Computed values

CdZnSe2 [R3m]
functional: r²SCAN+SOC
calculated band gap: 1.13 eV
lab value: CdZnSe2 (alloy, F-43m): band gap 2.1 eV (experimental value quoted from Adachi's 2009 compilation)

TaNb3As2Bi2 [Cm], -4.5% biaxial strain in the (010) plane, other dimensions held
functional: GGA-PBEsol
calculated band gap: 0.00 eV